DFT results

- beta-Si3N4, substitutional Sb on the Si site (Sb_{Si}), 1 out of 18: AM05 (remark: doubtful: it includes the strain energy of another functional's geometry) substitution energy 6.79 eV
- alpha-cristobalite SiO2 (P41212), (001) surface, 5.1 Å film: HSE06@PBE ionization energy 9.04 eV; vs experimental value: SiO2 (amorphous): ionisation energy = 9.4 eV
- BN (P-6m2), sheet, 2 layers: revPBE calculated band gap 4.54 eV; vs experimental value: BN (P-6m2): optical gap = 6.15 eV (nanostructure, 1 layer, 4 K, deep-UV reflectance contrast)
- dhcp Al (P63/mmc), Pb substitutional (Pb_{Al}) (site 1 of 2), doped at 1 in 36, biaxially strained by +2% in the (0001) plane: PBE (remark: doubtful: it includes the strain energy of another functional's geometry) substitution energy 1.51 eV
- TaN (P-62m), (10-10) face, d_slab = 10.6 Å: r2SCAN density of states within about 0.2 eV of the Fermi level 0.378 states/eV per atom
- berndtite (SnS2) (P-3m1), 2D sheet, 4-layer-thick film: PBE+D3(BJ) cleavage energy 0.34 J/m2
- Sn2Ge3Si3 (P1), substitutional Ga on the Si site (Ga_{Si}) (site 4 of 6), 1 out of 12: PBEsol density of states within about 0.4 eV of the Fermi level 0.119 states/eV per atom
- Pt2GeSi (P21): r2SCAN+D3(BJ)-ATM+SOC calculated band gap 0.00 eV
- Al3Ag (C2/m): PBE shortest distance between two atoms 2.819 Å
- PtMg2Li (R-3m), neutral Mg-on-Li antisite defect (Mg_{Li}), 32-atom supercell at +2% (111) epitaxial strain: PBE density of states within about 0.4 eV of the Fermi level 0.359 states/eV per atom
- Cd4STe2Se (Pmm2): PET-OMat-S+D3(BJ) (machine-learned potential) volume 30.6 Å³/atom
- wurtzite CdS (P63mc), -1.6% biaxial strain in the (0001) plane: PBE lattice constant a 4.133 Å, lattice constant c 6.939 Å; vs experimental value: unstrained CdS (hexagonal, P63mc): a = 4.135, c = 6.749 Å
- β-Ge3N4 (P63/m), (0001) face, d_slab = 6.2 Å: HSE06@PBE calculated smallest direct gap 2.408 eV
- PtBaSi3 (I4mm), substitutional K on the Ba site (K_{Ba}), 1 out of 5: PBEsol density of states within about 0.4 eV of the Fermi level 0.322 states/eV per atom
- La2CCl (R-3m): LAK density of states within about 0.4 eV of the Fermi level 0.343 states/eV per atom
- Janus PtSSe (P3m1): PET-OMat-S (machine-learned potential) (remark: doubtful: it includes the strain energy of another functional's geometry) energy of formation -0.34 eV/atom
- SnSi2 (I41/amd), (110) face, d_slab = 7.0 Å: PET-OMAD-S (machine-learned potential) surface energy 1.08 J/m2
- CdMg4S5 (I-4m2), (100) face, d_slab = 6.0 Å: PW91 electron affinity 3.02 eV
- Mg2SiGeP4 (I-4): PBEsol+D3(BJ) volume 20.8 Å³/atom
- MgSiN2 (R3m), (11-20) face, d_slab = 6.2 Å: HSE06@PBE electron affinity 2.86 eV
- ZnMg4O5 (C2/m), (100) face, d_slab = 17.2 Å: r2SCAN+rVV10 (remark: doubtful: it includes the strain energy of another functional's geometry) surface energy 3.46 J/m2
- tetragonal rutile SnO2, (100) face, d_slab = 9.7 Å: PBE surface energy 1.06 J/m2
- Ga3AlLi4C4 (P-43m): PBEsol mean electron mass 0.37 m_e
- ZrHfO4 (P21/m), neutral Zr-on-Hf antisite defect (Zr_{Hf}), 24-site supercell, all Δμ = 0 relative to the elemental phases: SevenNet-l3i5 (machine-learned potential) defect formation energy 0.58 eV
- W2SSe2Te (Cm), 2D sheet, 1 layer thick: rev-vdW-DF2 calculated band gap 1.45 eV
- Ti2SeS (P-6m2), (11-20) face, d_slab = 6.6 Å: PBEsol surface energy 1.24 J/m2
- Cu3Sc (I4/mmm): PBE lattice constant a 3.941 Å, lattice constant c 7.432 Å, density 6.779 g/cm³, mean distance to the nearest neighbour 2.708 Å, shortest distance between two atoms 2.708 Å
- IrAg3 (Pm-3m): LAK energy of formation 0.42 eV/atom
- Ti2PtNiSi2 (Pmn21), neutral Pt vacancy, 24-atom cell, from the pure elements: r2SCAN+SOC (remark: doubtful: it includes the strain energy of another functional's geometry) defect formation energy 3.07 eV
- CSi2 (Cm): PBEsol volume 13.3 Å³/atom
- WTaS3Se (P3m1), substitutional P on the S site (P_{S}) (site 1 of 3), doped with 16.7% phosphorus: r2SCAN+D3(BJ) density of states within about 0.4 eV of the Fermi level 0.327 states/eV per atom
- TiZrC2 (R-3m), (11-20) face, d_slab = 4.8 Å: LDA work function 3.55 eV